Computed values

| crystal | space group | system | theory | remark | volume [Å³/atom] | expt. |
|---|---|---|---|---|---|---|
| Al3PAs2 | I-4m2, No. 119 | biaxial ε∥ = +1%, (001) plane | SG4 | - | 22.1 | - |
| BaMg4Ga2Al | P4/mmm, No. 123 | - | HSE06 | - | 25.2 | - |
| Ca6AlPbO2 | Fm-3m | - | SG4 | - | 22.2 | - |
| RaCaPd2O6 | P3m1, No. 156 | - | MS1 | - | 15.2 | - |
| cubic Laves phase TiCo2 | - | - | HISS+SOC | - | 11.7 | volume 12.55 Å³/atom (diffraction) |
| sodium | Im-3m, No. 229 | biaxial ε∥ = -2.25%, (111) plane | HISS | doubtful: the k-mesh, or the interpolation on it, may be too coarse | 37.3 | unstrained Na (Im-3m): volume 37.98 Å³/atom (78 K, diffraction) |
| TiAg2 | P4/nmm | - | SevenNet-l3i5 (machine-learned potential) | - | 18.0 | - |
| Na4AgI5 | Immm, No. 71 | - | r2SCAN+D4 | - | 32.0 | - |
| In2Al4P3As3 | P3m1, No. 156 | - | HSE06 | - | 23.3 | - |
| SrCa5O6 | C2/m, No. 12 | biaxial ε∥ = -1%, (001) plane | N12 | - | 13.8 | - |
| Ag3Zn5 | Cmmm, No. 65 | - | MACE-MPA-0 (machine-learned potential) | doubtful: it relaxed to a cell whose proportions differ from the given one's by over 8% | 15.8 | - |
| LiScSn2O6 | R3, No. 146 | +1.2% axial strain in the [0001] direction | r2SCAN | - | 11.5 | - |
| B5N3PAs | Imm2, No. 44 | - | PBEsol | - | 8.2 | - |
| In2Al3As5 | I-4m2, No. 119 | at 1 GPa | r2SCAN | - | 24.6 | - |
| B2PAs | I-42d, No. 122 | -3% axial strain in the [110] direction | PET-MAD-S 1.6 (machine-learned potential) | - | 12.3 | - |
| YSH | P-6m2, No. 187 | - | PBEsol | - | 14.5 | - |